GGA-PBEsol predicts that LaRuSi (P4/nmm) (-1.5% biaxial strain in the (001) plane) (remark: without LO-TO splitting) has a highest-frequency Γ mode without LO–TO splitting of 377 cm⁻¹.
rigid-ion Morse (force field) predicts that Zn$_{2}$SnSiO$_{6}$ (#146) (remark: without LO-TO splitting) has a highest-frequency Γ mode without LO–TO splitting of 835 cm⁻¹.
Experiment gives SiO2 (P3221) a highest zone-centre phonon of 1157 cm⁻¹ (1.5 K, infrared reflectivity fit). GGA-PBEsol predicts that α-quartz silicon dioxide (#154) (remark: without LO-TO splitting) has a highest-frequency Γ mode without LO–TO splitting of 1140 cm⁻¹.
PET-OMat-S (machine-learned potential) predicts that Al$_{8}$P$_{5}$As$_{2}$Sb (#160) (remark: without LO-TO splitting) has a highest-frequency Γ mode without LO–TO splitting of 454 cm⁻¹.
As measured, Sn (diamond cubic (alpha-Sn), Fd-3m) has a highest zone-centre phonon of 198 cm⁻¹ (film, 300 K, Raman spectroscopy). GGA-PBEsol predicts that α-elemental tin (remark: without LO-TO splitting) has a highest-frequency Γ mode without LO–TO splitting of 183 cm⁻¹.
GGA-PBEsol predicts that LuTeF (#166) (remark: without LO-TO splitting) has a highest-frequency Γ mode without LO–TO splitting of 428 cm⁻¹.
CHGNet 0.3.0 (machine-learned potential) predicts that CuAlCr4S8 (F-43m) (remark: without LO-TO splitting) has a highest-frequency Γ mode without LO–TO splitting of 320 cm⁻¹.
GGA-PBEsol predicts that Y$_{2}$Hf$_{2}$O$_{5}$Se$_{2}$ (#139) (under 4 GPa) (remark: without LO-TO splitting) has a highest-frequency Γ mode without LO–TO splitting of 892 cm⁻¹.
PET-MAD-S 1.6 (machine-learned potential) predicts that Ga5AlN4P2 (P3m1) (remark: without LO-TO splitting) has a highest-frequency Γ mode without LO–TO splitting of 683 cm⁻¹.
GGA-PBEsol predicts that CsCl-type PdZn (remark: without LO-TO splitting) has a highest-frequency Γ mode without LO–TO splitting of 202 cm⁻¹.
GGA-PBEsol gives TiCo2Al (P4/mmm) (-1.6% uniaxial strain along [001]) (remark: without LO-TO splitting) a highest-frequency Γ mode without LO–TO splitting of 420 cm⁻¹.
GGA-PBE predicts that marcasite-type osmium diphosphide (remark: without LO-TO splitting) has a highest-frequency Γ mode without LO–TO splitting of 524 cm⁻¹.
In the lab, HgTe (zinc blende, F-43m) shows a highest zone-centre phonon of 116 cm⁻¹ (film, 1.5 K, resonant Raman scattering). LDA gives wurtzite HgTe (P63mc) (+1.5% biaxial strain in the (11-20) plane, other dimensions held) (remark: without LO-TO splitting) a highest-frequency Γ mode without LO–TO splitting of 134 cm⁻¹.
As measured, MgO (rocksalt, Fm-3m) has a highest zone-centre phonon of 396 cm⁻¹ (single crystal, 300 K, infrared spectroscopic ellipsometry). rigid-ion Morse (force field) predicts that magnesia (MgO) (#136) (remark: without LO-TO splitting) has a highest-frequency Γ mode without LO–TO splitting of 679 cm⁻¹.
Experimentally, ZnTe (zinc blende, F-43m) has a highest zone-centre phonon of 177 cm⁻¹ (single crystal, 300 K, off-resonance Raman). LDA gives hexagonal zinc telluride (#186) (remark: without LO-TO splitting) a highest-frequency Γ mode without LO–TO splitting of 192 cm⁻¹.
LDA predicts that In$_{2}$TeSe (#160) (remark: without LO-TO splitting) has a highest-frequency Γ mode without LO–TO splitting of 214 cm⁻¹.
SevenNet-l3i5 (machine-learned potential) gives NaBrF$_{6}$ (#148) (remark: without LO-TO splitting) a highest-frequency Γ mode without LO–TO splitting of 552 cm⁻¹.
Experiment gives CuInO2 (R-3m) a highest zone-centre phonon of 678 cm⁻¹ (3-layer polytype, powder, Raman). GGA-PBE predicts that 3R-copper indium oxide (remark: without LO-TO splitting) has a highest-frequency Γ mode without LO–TO splitting of 626 cm⁻¹.
SevenNet-0 (machine-learned potential) gives MnRh$_{2}$Ge (#225) (at the lattice parameters of MnCo$_{2}$Ge) (remark: without LO-TO splitting) a highest-frequency Γ mode without LO–TO splitting of 291 cm⁻¹.
PET-OMat-S (machine-learned potential) predicts that Sr$_{3}$Mn$_{2}$O$_{8}$ (#166) (remark: without LO-TO splitting) has a highest-frequency Γ mode without LO–TO splitting of 843 cm⁻¹.
PET-OMat-S (machine-learned potential) predicts that Ni2HgSi (P4/mmm) (at 8 GPa) (remark: without LO-TO splitting) has a highest-frequency Γ mode without LO–TO splitting of 342 cm⁻¹.
GFN1-xTB (tight binding) predicts that SnSi$_{3}$C$_{4}$ (#156) (remark: without LO-TO splitting) has a highest-frequency Γ mode without LO–TO splitting of 872 cm⁻¹.
PET-OMAD-S (machine-learned potential) gives Hf1 Mg1 P2 (R-3m, rhombohedral) (remark: without LO-TO splitting) a highest-frequency Γ mode without LO–TO splitting of 330 cm⁻¹.
LDA predicts that SiGe$_{7}$ (#215) (+1.6% (111) biaxial strain, out-of-plane dimension fixed) (remark: without LO-TO splitting) has a highest-frequency Γ mode without LO–TO splitting of 379 cm⁻¹.